Computed values

The (111) surface of TcNi in I41/amd (no spin) was studied in r²SCAN, where its WF equals 4.55 eV. CdZn4S5 in P3m1 was studied in r²SCAN, where its E_form equals -0.92 eV per atom. Within r²SCAN, NiSi₃Sr in I4mm is found to have a G-modulus of 63 GPa and an elastic modulus of 155 GPa. Within r²SCAN, Fe₄Nb₄Si₇ in I4/mmm is found to have a largest atom-resolved magnetic moment of 1.62 Bohr magnetons, a volume magnetization μ_0M of 0.00 T, a magnitude of the spin polarisation of the Fermi-level density of states of 0.00 % and an E(lowest non-FM order) − E(FM) of -23 meV per magnetic atom. Co₃Ga₄Ru in Pmmm was studied in r²SCAN+DMFT at 600 K with a fixed double counting, paramagnetic, where its DMFT-calculated electronic gap of the paramagnet equals 0.0 eV, its DFT+DMFT mass enhancement factor equals 1.46, its Sommerfeld constant per formula unit calculated within DMFT equals 11.0 mJ/(mol K²), its instantaneous local moment from dynamical mean-field theory equals 1.425 Bohr magnetons and its local magnetic moment at long times in dynamical mean-field theory equals 0.18 Bohr magnetons. Within r²SCAN+rVV10, AgAlSSe in Pmm2 is found to have a G-modulus of 18 GPa and an elastic modulus of 51 GPa. Within r²SCAN, Ag₃F₃MoO₃ in R3 is found to have a bulk modulus of 62 GPa. CuSn₃Zr₅ in P6₃/mcm was studied in r²SCAN, where its calculated bandgap energy equals 0.00 eV. Cu₄ErHg in F4̄3m was studied in r²SCAN, where its bulk modulus equals 124 GPa. Within r²SCAN, LiCo2Ni8 in C2/m is found to have a G-modulus of 93 GPa and an elastic modulus of 239 GPa. Within G0W0 with the Bethe-Salpeter equation (from r²SCAN), K₂O₅Zr₂ in Pnna is found to have a calculated E_g^opt (G0W0+BSE) of 5.18 eV, a lowest G₀W₀-BSE excitation energy at Q = 0 of 5.19 eV and a calculated electron–hole binding energy counted in the optical gap E_opt of 1.16 eV. The (1 1 2) surface of Au₂Y in I4/mmm was studied in r²SCAN, where its WF equals 3.26 eV. Within r²SCAN, CuMoTi₂ in P4/mmm is found to have a relative mass taken up as H₂ in the first step of 0.79 %. Within diffusion Monte Carlo on cohesion (with LDA's fixed nodes), AsCa₂I in R3̄m is found to have an atomisation energy per atom calculated with diffusion QMC of 3.65 eV per atom. Within PBEsol+DMFT at 600 K, paramagnetic, gamma-FeLiO₂ is found to have an instantaneous local moment from dynamical mean-field theory of 4.714 Bohr magnetons, a local magnetic moment at long times in dynamical mean-field theory of 4.69 Bohr magnetons and a DMFT-calculated electronic gap of the paramagnet of 3.5 eV. Within r²SCAN, FeLi₂O₄Ti in Cm is found to have a net spin moment of 0.00 μB/atom. Within r²SCAN, PtIn2 in Fm-3m is found to have a G-modulus of 32 GPa and an elastic modulus of 88 GPa. Within r²SCAN, Fe5Ga2Si in C2/m is found to have a volumetric mass density of 7.51 g/cm3, a formation energy with respect to competing phases of 104 meV atom⁻¹, an atomisation energy per atom of 4.27 eV per atom and an electronic density of states at the Fermi level N(E_F) of 0.49 per eV per atom. Within spin-polarised G0W0@HSE06, O₂V(M1) in P2₁/c is found to have an energy of the lowest unoccupied d state relative to the CBM (G0W0 on HSE06) of 0.00 eV. Mn₂Na₃O₆Sb in C2/m was studied in r²SCAN+U, where its G-modulus equals 59 GPa and its elastic modulus equals 148 GPa. Within r²SCAN, AlCoSi in P2₁/m is found to have a calculated bandgap energy of 0.00 eV. CaRh5As3 in Cmcm was studied in r²SCAN+DMFT at 600 K with a fixed double counting, paramagnetic, where its DMFT-calculated electronic gap of the paramagnet equals 0.0 eV, its DFT+DMFT mass enhancement factor equals 1.13, its Sommerfeld constant per formula unit calculated within DMFT equals 10.2 mJ/(mol K²), its maximum DMFT instantaneous local moment √⟨m_z²⟩ equals 1.21 Bohr magnetons and its largest dynamically screened local magnetic moment along a single axis in the paramagnetic phase (DMFT) equals 0.06 Bohr magnetons. Ag₂BeSiTe₄ in I4̄ was studied in a search for surface states (r²SCAN) (remark: a learned potential puts a cut that couldn't be used 0.06 J/m² lower), where its calculated total in-gap energy width of surface states equals 0.72 eV, its calculated intrusion of filled surface bands into the bulk gap equals 0.14 eV and its calculated in-gap extent of unoccupied surface states below the bulk CBM equals 0.58 eV. CuMgP in F4̄3m was studied in the relaxation of a second structure type (r²SCAN), where its DFT energy gap difference (ZrBeSi-type minus starting phase) equals -0.44 eV and its change in volume ΔV/V_0 upon adopting the ZrBeSi prototype structure equals 0.3 %. AgIn₃P₂Se₂ in P4̄m2 was studied in r²SCAN+rVV10, where its net spin moment equals 0.00 μB/atom. Within r²SCAN, Ca₅Ni₃ in I4/mcm is found to have a G-modulus of 17 GPa and an elastic modulus of 44 GPa. calcite-type CO₃Sr was studied in diffusion Monte Carlo on cohesion (with LDA's fixed nodes, against r²SCAN), where its cohesive energy correction ΔE_coh from diffusion quantum Monte Carlo equals -0.05 eV per atom. Within r²SCAN, the (1 1 0) surface of aluminate sodalite Al₆O₁₂SSr₄ is found to have an ionization potential (IP) of 4.30 eV. Within GGA-PBEsol, Al₅CoMn in Cmcm is found to have a volumetric mass density of 4.30 g/cm3, a formation energy with respect to competing phases of 19 meV atom⁻¹ and an electronic density of states at the Fermi level N(E_F) of 0.44 per eV per atom. L10 TiGa in P4/mmm was studied in r²SCAN, where its volume per atom equals 15.4 Å³/atom. When KN3 (I4/mcm) is measured, the volume is 16.62 Å³/atom (diffraction). tetragonal KN₃ was studied in r²SCAN, where its volume per atom equals 16.3 Å³/atom. Within the RPA on the volume (on r²SCAN's orbitals), C₅Ni₂Th₄ in Pmmm is found to have a RPA equilibrium volume of 15.86 Å³/atom.